Computed values

According to DFT (PBEsol), Fe2Pt3Pd2 (C2/m) (spins parallel) has a lattice parameter a of 8.964 Å, a b lattice parameter of 2.719 Å, a unit cell dimension c of 8.112 Å, a volumetric mass density of 15.36 g/cm³ and a mean nearest-neighbour (NN) spacing of 2.665 Å. According to rev-vdW-DF2, Mo2SSe3 (P21/m) has a formation energy per atom of -0.78 eV per atom. At the DFT (r2SCAN) level, HfZr3S6Se2 (R-3m) (lattice fixed to that of TiZr3S6Se2) shows a second-order elastic constant C33 of 110.3 GPa, a second-order elastic constant C44 of 32.88 GPa, a VRH Poisson's ratio of 0.248, a longitudinal wave velocity of the polycrystalline aggregate of 4.423 km/s, a polycrystalline transverse sound velocity of 2.560 km/s and a Debye temperature (elastic) of 295.2 K. According to DFT (PBEsol), YIr2Zn3 (P6/mmm) has a lowest Γ-point phonon frequency excluding acoustic modes (imaginary reported as negative) of 69.00 cm⁻¹. At the PET-OMat-S (machine-learned potential) level, HfSi (Cmmm) shows an atomic volume of 17.8 Å3/atom. Experiment gives HfSi (Pnma) a volume of 16.97 Å³/atom (diffraction). According to DFT (PBEsol), ZrCo7 (Fm-3m) (lattice fixed to that of ZrIr7) has a computed energy gap of 0.00 eV. According to DFT (LDA), Sc2H2IBr3 (P3m1) has a computed energy gap of 2.10 eV. At the PET-OMat-S (machine-learned potential) level, PbMg5Se4Te2 (P3m1) shows a formation energy per atom of -0.97 eV per atom. At the DFT (PBEsol) level, Zr2TiWN4 (C2/m) shows a formation energy per atom of -1.50 eV per atom. According to hybrid DFT (HSE06), Sc4GeSe3 (Cmmm) has a formation energy per atom of -1.63 eV per atom. According to DFT (PBEsol), VNiCoGa (F-43m) has a net magnetic moment μ of 0.27 μB per atom. According to hybrid DFT (HSE06), Nb6CuAsP (P-6) (biaxial ε_∥ = +1.2%, (0001) plane) has an atomic volume of 16.5 Å3/atom.